First-principles data

Calculations on MgTiIn2 (P4/mmm) with r²SCAN+rVV10 yield a magnetic moment of 0.00 μB/atom.

With r²SCAN+rVV10, we obtain for the (11-23) surface of In3GaO6 (R-3) an E_surf of 1.50 J m-2.

With QSGW with the vertex, we obtain for RuAsTe (P2_1/c) an Eg (QSGW with vertex corrections) of 1.29 eV and an Eg^dir (QSGW + vertex) of 1.56 eV.

Calculations on Y3Ge2 (P4/mbm) with r²SCAN+rVV10 (remark: the magnetic order is undecided) yield a maximum magnetic moment on an individual atom of 0.11 Bohr magnetons, a spontaneous magnetization of 0.06 T, a Fermi-level spin polarization magnitude of 3 % and an energy of the lowest non-ferromagnetic order relative to the ferromagnetic state of 3 meV per magnetic atom.

With r2SCAN meta-GGA, we obtain for the hafnium nickel antimonide Hf3Ni3Sb4 (I-43d) a lattice thermal conductivity κa at 300 K from r2SCAN BTE calculations of 2.72 W m⁻¹ K⁻¹, a b-axis lattice thermal conductivity at 300 K from the Boltzmann transport equation with r2SCAN of 2.72 W m⁻¹ K⁻¹, a lattice thermal conductivity along [001] at 300 K obtained by solving the BTE with r2SCAN force constants of 2.72 W m⁻¹ K⁻¹, a phonon mean free path at which the normalized cumulative κL reaches 0.5 (BTE with r2SCAN, T = 300 K) of 42.8 nm, a proportion of heat-carrying phonon scattering due to four-phonon interactions in an r2SCAN BTE calculation at 300 K of 4.2 % and a κL along the highest-κ direction at 300 K (r2SCAN, BTE) of 2.72 W m⁻¹ K⁻¹. Experimentally, Hf3Ni3Sb4 (I-43d) has a thermal conductivity of 2.7 W/(m K) (polycrystal, 295 K, measured total thermal conductivity).

Calculations on the lanthanum indium carbide La9In3C2 (P-3m1) with r2SCAN meta-GGA (remark: the magnetic order is undecided) yield a magnetic moment of 0.09 μB/atom.

With r2SCAN meta-GGA, we obtain for the cesium manganese sulfide Cs2MnS2 (Ibam) a bulk modulus of 22 GPa.

With r²SCAN+U, we obtain for K2Ni3F8 (C2/m) a bulk modulus of 52 GPa.

Calculations on Y8TiN6 (R-3) with r2SCAN meta-GGA yield a ΔHf of -1.45 eV atom⁻¹.

Calculations on Ag2ZnSiS4 (I-4) (temperature: 100) with r2SCAN meta-GGA yield a lattice thermal conductivity along [001] at 100 K obtained by solving the BTE with r2SCAN force constants of 2.42 W m⁻¹ K⁻¹.

With phonons alone in r²SCAN, at 300 K, we obtain for the zirconium tantalum carbide Zr3TaC4 (Pm-3m) an electron λ_mfp (300 K, r2SCAN) of 8.1 nm.

With r²SCAN+U, we obtain for the (01-12) surface of YCr(BO3)2 (R-3) an E_surf of 1.20 J m-2.

With r²SCAN+U, we obtain for SrFe(PO4)F2 (P2_1/c) a ΔHf of -2.90 eV atom⁻¹.

With r2SCAN meta-GGA, we obtain for LiZn2GaS4 (I-42m) a rigidity modulus of 30 GPa and a tensile modulus of 78 GPa.

Calculations on BaY2Si2O7F2 (P-1) with AMSET (on r²SCAN's bands) yield a μe in the photodiode of 8.0 cm²/(V s) and a hole mobility in the photodiode of 0.5 cm²/(V s).

Calculations on HfCu2 intermetallic (Imma) with r2SCAN meta-GGA yield a bulk modulus of 141 GPa.